## Ba2Zn(PO4)2 (C2/m)
DFT (r2SCAN) results
modulus of the zinc nuclear quadrupole coupling e²Qq/h: 57.3 MHz
Zn NQR frequency ν_NQR (highest line): 17.2 MHz
electric field gradient (EFG) Vzz at phosphorus nuclei: -1.66 ×10²¹ V/m²
quadrupole asymmetry parameter for phosphorus: 0.94

## SrPt4Ga2Al (R-3m)
DFT (r2SCAN) results
incompressibility: 109 GPa

## β-gallium(II) selenide (P63/mmc)
GW (G0W0@r2SCAN) results
theoretical minimum vertical gap between the valence and conduction bands: 2.22 eV
QP weight at the VBM: 0.78
quasiparticle renormalization factor Z at the CBM: 0.80
theoretical Eg (with SOC): 2.19 eV
theoretical lowest direct bandgap including spin-orbit interaction: 2.19 eV
experimental value: smallest direct gap 1.97 eV (powder, diffuse reflectance), band gap 2.04 eV (hexagonal)

## YSc2Cu3 (P4/mmm)
DFT (r2SCAN) results
unscreened Drude ħω_p: 4.93 eV
lowest of the three principal unscreened plasma energies: 4.05 eV
energy of the lowest plasmon mode: 12.52 eV
−ε1/ε2 at 633 nm: 0.33
percentage of solar radiation absorbed by an opaque slab: 39 %
fraction of daylight transmitted by a 10-nm-thick film: 48 %

## La2In (P-6m2)
DFT (r2SCAN) results
occupation n_5d per La atom: 2.1
occupied La 5d band center relative to the Fermi level: -1.17 eV
occupation n_4f per La atom: 0.1
occupied La 4f band center relative to the Fermi level: -0.69 eV
occupation n_5s per In atom: 1.2
occupied In 5s band center relative to the Fermi level: -5.09 eV

## CsRb2Sb2Cl9 (P-3m1)
r2SCAN+rVV10 results
theoretical minimum vertical gap between the valence and conduction bands: 2.47 eV
theoretical Eg (with SOC): 2.11 eV

## Ag8Se6S (Pm-3)
r2SCAN+rVV10 results
ΔHf: 0.0 eV per atom

## LuH3 (P-3c1)
DFT (r2SCAN) results
C11: 207 GPa
C12: 59.3 GPa
C13: 21.6 GPa
C33: 193 GPa
C44: 48.0 GPa
C14: -2.1 GPa

## La2Ag3ZnAl4 (P-4m2)
DFT (r2SCAN) results
average net Bader charge per La atom: 1.51 e
average net Bader charge per Ag atom: -1.88 e
average net Bader charge per Zn atom: -0.83 e
average net Bader charge per Al atom: 0.86 e

## TiV3N4 (Pm-3m)
DFT (r2SCAN) results
occupation n_3d per Ti atom: 2.4
occupied Ti 3d band center relative to the Fermi level: -4.58 eV
occupation n_3d per V atom: 3.4
occupied V 3d band center relative to the Fermi level: -3.16 eV
occupation n_2p per N atom: 4.2
occupied N 2p band center relative to the Fermi level: -5.46 eV

## FeVO4 (I-4)
r2SCAN+U results
net spin moment: 0.0 Bohr magnetons per atom

## Na2S2O6·2H2O (Pnma)
DFT (r2SCAN) results
me*: 1.90 m0